At the LDA level, bcc bismuth shows a volume of 30.1 Å³/atom. In experiments on Bi (R-3m), the volume is 35.39 Å³/atom (diffraction).